Computed values

SCAN+rVV10 gives ruthenium(IV) oxide (RuO<sub>2</sub>) [P4<sub>2</sub>/mnm] a V/N of 10.3 Å3/atom. Experiment gives RuO2 (P42/mnm) a volume of 10.46 Å³/atom (diffraction). DFT (r2SCAN) predicts that V<sub>6</sub>GaIr [F4<sub>1</sub>32] (2/2 superlattice) has an electronic density of states near the Fermi level (within about 0.4 eV) of 0.978 states/eV per atom. DFT (LDA) gives CuAl<sub>2</sub>Ru<sub>2</sub> [P4/m] (1/1 superlattice) (remark: doubtful: it includes the strain energy of another functional's geometry) a formation energy from the elements of -0.38 eV atom⁻¹. DFT-PBEsol predicts that Si<sub>2</sub>SnGe [P-4m2] (1/1 superlattice) has a Voigt–Reuss–Hill shear modulus of 45.49 GPa, a VRH Young's modulus of 112.0 GPa, a ν<sub>VRH</sub> of 0.231, a Vickers hardness H<sub>V</sub> from an empirical formula of 6.869 GPa, a speed of sound (longitudinal, polycrystalline) of 5.514 km/s and an aggregate shear-wave velocity V<sub>S</sub> of 3.260 km/s.